When In6SSe3Te4 in P1, #1 is calculated with PET-OMat-S (machine-learned potential), the mean atomic volume is 28.9 Å^3/atom. We ran r²SCAN+D3(BJ)-ATM on NaO in Cmce, #64 and found that its mean atomic volume is 12.5 Å^3/atom. Experiment gives NaO (P-62m) a volume of 12.48 Å³/atom (diffraction).